trigonal ordered GaTe0.25Se0.25S0.5 (space group P3m1) was studied in PET-OMat-S+D3(BJ) (machine-learned potential), where its G_VRH equals 19.52 GPa, its polycrystalline Young's modulus (Hill) equals 48.42 GPa, its C11 equals 89.17 GPa, its C12 equals 23.88 GPa, its C13 equals 11.16 GPa and its C33 equals 37.70 GPa. orthorhombic Ag6ZnSn (space group Pmm2) (pressure: 10 GPa) was studied in DFT-PBEsol, where its volume per atom equals 16 Å³/atom. CdZn3O4 (space group P3m1) was studied in GW (G₀W₀@PBEsol), where its theoretical energy gap equals 0.9 eV. When CdZn3O4 (alloy, P63mc) is measured, the band gap is 2.46 eV (film, near-band-edge luminescence). orthorhombic CdHg2Te3 (space group Imm2) ((010)-plane biaxial strain: -3%) was studied in DFT-PBEsol, where its E_strained − E_unstrained equals 13.19 meV/atom and its avg. in-plane stress (+ = tension) equals -2.006 GPa. tetragonal ZnPbO2 (space group P4mm) (-3% strain along [100], no Poisson relaxation) was studied in rev-vdW-DF2, where its E_strained − E_unstrained equals 5.953 meV/atom and its uniaxial tensile stress (negative in compression) equals -3.575 GPa. InAlP2 (space group P-4m2) (-1% biaxial strain in the (001) plane) was studied in GW (G₀W₀@PBE), where its theoretical direct gap Eg,dir equals 2.454 eV. When Al0.5In0.5P (alloy, F-43m) is measured, the smallest direct gap is 2.69 eV (film, 5 K). monoclinic Ti5SnN6 (space group C2/m) ((001)-plane biaxial strain: +3%) was studied in DFT-PBE, where its a-axis length equals 16.34 Å, its b-axis length equals 3.141 Å, its lattice constant c equals 5.310 Å, its density equals 5.758 g/cm³, its average nearest-neighbor distance equals 2.156 Å and its shortest bond length from Ti to its first coordination sphere equals 2.109 Å. Within PBE+D3(BJ), MgSn2ZnO4 (space group P4/nmm) is found to have an electron effective mass of 0.41 m_0.